DFT results

compound & symmetry & case & observed & functional & remark & result \\
\hline
ZnHg₃Se₄ & Amm2 & - & - & vdW-DF3-opt2 & - & highest zone-centre vibration of the computed cell 190.3 cm⁻¹; energy of mixing from HgSe and ZnSe in the P42/mnm structure 17.32 meV/atom \\
BeZn2CdTe4 & P-42m & - & - & PET-OMat-S (machine-learned potential) & - & formation energy -0.42 eV/atom \\
2H-gallium(II) sulfide & - & +3% uniaxial strain along [11-20], other dimensions held & - & r2SCAN+D3(BJ) & - & lowest optical phonon at the zone centre (negative if imaginary) 18.31 cm⁻¹ \\
beryllium oxide & P4₂/mnm & +1.5% biaxial strain in the (110) plane & - & PBEsol & - & energy relative to the unstrained cell 4.656 meV/atom; mean in-plane stress, positive in tension 6.833 GPa \\
InHBr & Immm & - & - & GAM & without LO-TO splitting & highest zone-center phonon 4391 cm-1 \\
AgI₃ & R3̄m & - & - & r2SCAN & - & volume 39.8 Å³/atom \\
Cd₃Zn₂Te₅ & R3m & - & Zn0.40Cd0.60Te (alloy, F-43m): band gap 1.84 eV (film, 4.5 K, exciton photoluminescence plus binding energy) & r2SCAN+rVV10 & - & calculated smallest direct gap 1.219 eV \\
AlPt & P4/mmm & - & - & PBEsol & - & lowest optical phonon at the zone centre (negative if imaginary) 222.8 cm⁻¹ \\
HfAg₂ & P6/mmm & - & - & HSE06 & - & elastic constant C13 59.63 GPa; elastic constant C33 189.6 GPa; elastic constant C44 28.03 GPa; Poisson's ratio (Hill average) 0.328; longitudinal speed of sound in a polycrystal 3.800 km/s; transverse speed of sound in a polycrystal 1.921 km/s \\
rubidium hexafluorobromate & R3̄m & +3% biaxial strain in the (10-10) plane, other dimensions held & - & TM & - & mean in-plane stress, positive in tension 1.363 GPa \\
Mn₂FeAl & P4/mmm & - & - & HSE06 & doubtful: it relaxed to a cell whose proportions differ from the given one's by over 8% & lowest optical phonon at the zone centre (negative if imaginary) 191.2 cm⁻¹ \\
Au₄Cd₂Sn₃BiSb₂ & I4̄2m & - & - & MACE-MPA-0 (machine-learned potential) & - & formation energy -0.12 eV/atom \\
TaRh₂Zn & I4/mmm & - & - & r2SCAN & - & formation energy -0.65 eV/atom \\
TaCuGa2 & P4/mmm & - & - & HSE06 & - & density of states within about 0.2 eV of the Fermi level 0.177 states/eV per atom; mean Fermi velocity 9.081 10⁵ m/s; shear modulus (Hill average) 86.40 GPa; Young's modulus (Hill average) 218.4 GPa; elastic constant C11 254.5 GPa; elastic constant C12 98.97 GPa \\
Cs₂AuScH₆ & Cm & - & - & PET-OMat-S (machine-learned potential) & - & formation energy -0.26 eV/atom \\
Zr₂AuZn & Cmmm & - & - & r2SCAN & - & density of states within about 0.2 eV of the Fermi level 0.801 states/eV per atom; mean Fermi velocity 4.977 10⁵ m/s; Drude plasma energy (mean over directions) 5.880 eV; resistivity times mean free path, ρλ (mean over directions) 8.664 10⁻¹⁶ Ω m² \\